Calculated properties

HSE06 run on HfSiCSn [P3m1] finished: density of states within about 0.2 eV of the Fermi level = 0.475 states/eV per atom, mean Fermi velocity = 3.279 10⁵ m/s
MACE-MPA-0 (machine-learned potential) run on SnCu2Au2Sb [I4mm] (remark: without LO-TO splitting) finished: top optical phonon = 152 cm⁻¹
DD-r2SCANH run on PbNa2S2 [P-3m1] finished: calculated smallest direct gap = 2.944 eV
r²SCAN run on CrCuSe2 [R3m], under 5 GPa pressure finished: lattice constant a = 3.645 Å, lattice constant c = 18.87 Å, density = 6.275 g/cm³, mean distance to the nearest neighbour = 2.364 Å, shortest distance from Cr to its first shell of neighbours = 2.475 Å, longest distance from Cr to its first shell of neighbours = 2.708 Å [expt.: CrCuSe2 (R3m) at ambient pressure: a = 3.676, c = 19.385 Å (powder X-ray diffraction)]
PBEsol+SOC run on Lu3Ni2O6 [I4/mmm] finished: density of states within about 0.4 eV of the Fermi level = 0.290 states/eV per atom
HISS run on SrAgO2 [P4/mmm], -0.8% uniaxial strain along [001] finished: density of states within about 0.2 eV of the Fermi level = 0.123 states/eV per atom, energy relative to the unstrained cell = 0.461 meV/atom, uniaxial stress, positive in tension = -1.193 GPa
HSE06 run on ZnLiKTe2 [I-4m2] finished: volume = 29 Å³ per atom
HSE06 run on AuRb2H5 [I4mm], (001) in-plane biaxial strain of +2.4% finished: volume = 21 Å³ per atom